First-principles data

We ran r2SCAN50 on In4ZnP4Se [R3m] (remark: doubtful: the k-mesh, or the interpolation on it, may be too coarse) and found that its theoretical bandgap is 3.63 eV.
When MgCdZn5O7 [R3m] (at 10 GPa) is calculated with r2SCAN, the volume change is -6.119 %.
When BaSr2O3 [Immm] (Imm2 order) is calculated with RS-DDH+SOC, the theoretical bandgap is 4.79 eV.
We ran OFR2 on MgBa2SeO6 [Fm-3m] (+2.4% biaxial strain in the (001) plane) and found that its volume is 12.8 Å^3/atom.
We ran PET-MAD-S 1.6 (machine-learned potential) on AlGaIn4P6 [Cm] (remark: without LO-TO splitting) and found that its top zone-centre optical mode is 405 cm-1.
We ran rVV10 on PdNiPt2Te8 [P-1] and found that its K_0 is 54 GPa.
We ran HSE06+D3(BJ) on Mo3TaSe6Te2 [P3m1] and found that its theoretical bandgap is 0.00 eV.
We ran r2SCAN on Hf3Rh2PdAl3 [P-62m] (-3% biaxial strain in the (0001) plane, other dimensions held) and found that its average DOS within approximately ±0.2 eV of the Fermi level is 0.393 states/eV per atom and its ⟨σ_∥⟩ (tension positive) is -12.43 GPa.
We ran LDA on FeSi [Pm-3m] (+1.5% biaxial strain in the (111) plane) and found that its strain energy E_s is 5.320 meV per atom and its ⟨σ_∥⟩ (tension positive) is 6.309 GPa.
We ran MACE-MPA-0 (machine-learned potential) on Sc3Tl [Pm-3m] (remark: without LO-TO splitting) and found that its top zone-centre optical mode is 204 cm-1.
When Al3NiPt2 [Ibam] is calculated with r2SCAN, the D_calc is 8.928 g/cc, the mean NN distance is 2.517 angstrom, the cell parameter a is 5.774 angstrom, the cell length b is 11.49 angstrom and the length of lattice vector c is 5.939 angstrom.
We ran rSCAN on Ga3B3As4Bi2 [P3m1] and found that its average DOS within approximately ±0.4 eV of the Fermi level is 0.206 states/eV per atom.
We ran PBEsol on Au5Cr2Si [Pbam] (remark: not the ground state) and found that its average DOS within approximately ±0.4 eV of the Fermi level is 0.450 states/eV per atom, its spin polarisation in the vicinity of the Fermi level is -0.98 % and its maximum site-projected spin moment is 3.214 μB.
When MnRhNiGa [Pmmm] is calculated with PBEsol+SOC, the net magnetic moment μ is 1.11 μ_B/atom.
When 6H-SiC (started as P63mc (form 1)) is calculated with r2SCAN, the D_calc is 3.222 g/cc, the mean NN distance is 1.885 angstrom, the cell parameter a is 3.078 angstrom, the length of lattice vector c is 15.11 angstrom and the shortest Si–X distance (X any atom) is 1.884 angstrom. When it is measured, the density is 3.22 g/cm³ (6H, ceramic, 298 K, hot-pressed SiC-N grade, minor sintering additives, about 0.6 wt% O) and a = 3.081, c = 15.092 Å (6H).
We ran r2SCAN on CuPt2Co3 [C2/m] and found that its shortest Pt–neighbor distance in the first coordination shell is 2.578 angstrom and its longest Pt bond length in the first coordination shell is 2.802 angstrom.
When In6N4PAs [P3m1] is calculated with vdW-DF-C09, the volume is 19.3 Å^3/atom.
When As4SO7 [P-1] is calculated with SevenNet-0+D3(BJ) (machine-learned potential), the lowest zone-centre optic mode frequency (negative when imaginary) is 33.40 cm-1.
When Ru2ScSb2 [I4/mmm] is calculated with r2SCAN+rVV10 (remark: doubtful: it includes the strain energy of another functional's geometry), the formation enthalpy is -0.25 eV/atom.
When ordered NiZr0.5Ti0.5 [C2/m] is calculated with PBEsol, the average DOS within approximately ±0.2 eV of the Fermi level is 0.689 states/eV per atom.
When InAuPdZr [F-43m] is calculated with PBEsol, the volume is 18.2 Å^3/atom.
We ran HSE06 on Ga4AlNP4 [P1] (-1.6% biaxial strain in the (001) plane) and found that its longest P bond length in the first coordination shell is 2.365 angstrom and its perpendicular strain ε_⊥ along the (001) normal is 1.192 %.
We ran GAM on ordered ZnS0.25Te0.75 [P3m1] (remark: without LO-TO splitting) and found that its top zone-centre optical mode is 273 cm-1.
When Mn11W6C5 [C2/m] is calculated with PBE, the volume is 10.8 Å^3/atom.
We ran HSE06 on SnCu5Si [P4/mmm] (-3% uniaxial strain along [110]) and found that its theoretical bandgap is 0.00 eV.
When CuPtCo2 [Pmmm] is calculated with PBEsol, the theoretical bandgap is 0.00 eV.
We ran TM on SO2 [Aea2] (at 0.5 GPa) and found that its CBM effective mass is 2.73 m_0.
When Ag4Al5 [P-1] is calculated with r2SCAN, the volume is 16.4 Å^3/atom.
When Fe13Ge3 [Pm-3m] (-1.5% uniaxial strain along [111]) is calculated with HSE12s, the average DOS within approximately ±0.4 eV of the Fermi level is 0.275 states/eV per atom, the spin polarisation in the vicinity of the Fermi level is -24.02 % and the maximum site-projected spin moment is 3.231 μB.
When SiS2 [I4/mcm] (on the lattice of SiSe2) is calculated with HSEsol, the theoretical bandgap is 4.18 eV.
We ran r2SCAN on Al3VTi4 [I4/mmm] and found that its volume is 15.8 Å^3/atom.
When beta-V2O5 [P21/m] (+3% uniaxial strain along [010]) is calculated with MACE-MPA-0+D3(BJ) (machine-learned potential), the volume is 11.7 Å^3/atom. When unstrained V2O5 (Pmmn) is measured, the volume is 12.91 Å³/atom (diffraction).